First-principles data

r2SCAN0 gives spinel manganese thiochromite a mean atomic volume of 18.7 Å³/atom. In experiments on it, the volume is 18.45 Å³/atom (diffraction).
BLYP gives zvyagintsevite (Pd<sub>3</sub>Pb) a mean atomic volume of 18.7 Å³/atom. When it is measured, the volume is 16.16 Å³/atom (diffraction).
RPBE predicts that pentatitanium trisilicide (space group P6<sub>3</sub>/mcm, hexagonal) has a mean atomic volume of 15.8 Å³/atom. Experiment gives it a volume of 15.57 Å³/atom (diffraction).
vdW-DF-cx predicts that CuNb<sub>3</sub>O<sub>8</sub> (space group P2<sub>1</sub>/c, monoclinic) has a mean atomic volume of 11.5 Å³/atom. Experiment gives CuNb3O8 (P21/c) a volume of 11.67 Å³/atom (diffraction).
optB86b-vdW gives calcite-type cobalt(II) carbonate a mean atomic volume of 9.2 Å³/atom. Experimentally, it has a volume of 9.39 Å³/atom (diffraction).
optB88-vdW gives Rb<sub>2</sub>CuVS<sub>4</sub> (space group Fddd, orthorhombic) a mean atomic volume of 26.2 Å³/atom. When Rb2CuVS4 (Fddd) is measured, the volume is 26.55 Å³/atom (293 K, diffraction).
PBEsol predicts that Bi<sub>3</sub>O<sub>4</sub>Cl (space group C2/c, monoclinic) has a mean atomic volume of 18.4 Å³/atom. When it is measured, the volume is 18.66 Å³/atom (293 K, diffraction).
PET-OMat (a learned potential that was trained on PBE), at its own relaxed structure and not DFT's gives B2 ZrRu (space group Pm-3m, cubic) a mean atomic volume of 17.5 Å³/atom. As measured, it has a volume of 17.21 Å³/atom (diffraction).